Simulation summary

Task: estimate the r²SCAN+rVV10 result for PbBrCl₃ [P-1, no. 2].
Answer: mean atomic volume 28.0 Å³/atom

Task: estimate the r²SCAN result for NaAuBi [F-43m].
Answer: mean atomic volume 25.8 Å³/atom

Task: estimate the r²SCAN+rVV10 result for NaSrP [P-62m, no. 189].
Answer: mean atomic volume 25.0 Å³/atom

In the lab, HfH2 (I4/mmm) shows a volume of 8.79 Å³/atom (diffraction).
Q: What does rev-vdW-DF2 give for ε-hafnium dihydride [I4/mmm, no. 139]?
A: The mean atomic volume is 8.6 Å³/atom.

Q: What does optB86b-vdW give for NbHSeS [P6₃mc, no. 186]?
A: The mean atomic volume is 16.0 Å³/atom.

Task: estimate the r²SCAN result for LuIr₂B₂ [I4/mmm, no. 139].
Answer: mean atomic volume 13.1 Å³/atom

Task: estimate the GGA-PBEsol result for BaPtP [P2₁3, no. 198].
Answer: mean atomic volume 22.9 Å³/atom

Task: estimate the r²SCAN result for K₃PtH₆ [P-3m1, no. 164].
Answer: mean atomic volume 21.0 Å³/atom

Task: estimate the HSE result for CaSi(BO3)2 [R-3].
Answer: mean atomic volume 9.4 Å³/atom

Experiment gives BaTi(BO3)2 (R-3) a volume of 11.92 Å³/atom (diffraction).
Q: What does HSE give for dolomite-type barium titanium borate [R-3, no. 148]?
A: The mean atomic volume is 12.1 Å³/atom.

Q: What does r²SCAN+rVV10 give for BaMo₂As₂ [P-6m2, no. 187]?
A: The mean atomic volume is 26.1 Å³/atom.

Q: What does r²SCAN+rVV10 give for ArZrCl₃ [P6₃/mmc, no. 194] (NSP calculation)?
A: The mean atomic volume is 27.8 Å³/atom.

Task: estimate the r²SCAN result for Y₂Ru₂In [P4/mbm, no. 127].
Answer: mean atomic volume 21.2 Å³/atom

Q: What does r²SCAN give for Ti₂WCo₉ [R3m, no. 160]?
A: The mean atomic volume is 11.5 Å³/atom.

In the lab, PbSnO3 (Fd-3m) shows a volume of 15.39 Å³/atom (diffraction).
Task: estimate the r²SCAN result for PbSnO₃ (lead metastannate) [R3c, no. 161].
Answer: mean atomic volume 13.7 Å³/atom

Task: estimate the r²SCAN result for Ca₂InS₂Cl₃ [C2/m, no. 12].
Answer: mean atomic volume 28.9 Å³/atom

Q: What does r²SCAN+rVV10 give for KBaAu2Sb2 [P-3m1]?
A: The mean atomic volume is 31.1 Å³/atom.

Task: estimate the r²SCAN result for ScNbGaC [P-3m1, no. 164].
Answer: mean atomic volume 15.7 Å³/atom

Task: estimate the r²SCAN+rVV10 result for Ba₅SrC₁₂O₁₂N₁₂ [R-3, no. 148].
Answer: mean atomic volume 13.3 Å³/atom

Q: What does r²SCAN give for ZrTa2Tc2Os [Cmmm]?
A: The mean atomic volume is 16.4 Å³/atom.

Task: estimate the r²SCAN+rVV10 result for Na₃SbTe₄ [I-43m, no. 217].
Answer: mean atomic volume 31.8 Å³/atom

Q: What does r²SCAN+rVV10 give for GaAlSe₃ [Cc, no. 9]?
A: The mean atomic volume is 24.6 Å³/atom.

Q: What does r²SCAN give for Sc₂TlC [R-3m, no. 166]?
A: The mean atomic volume is 18.6 Å³/atom.

Task: estimate the r²SCAN+rVV10 result for Li₂CdBr₄ [Pmn2₁, no. 31].
Answer: mean atomic volume 28.0 Å³/atom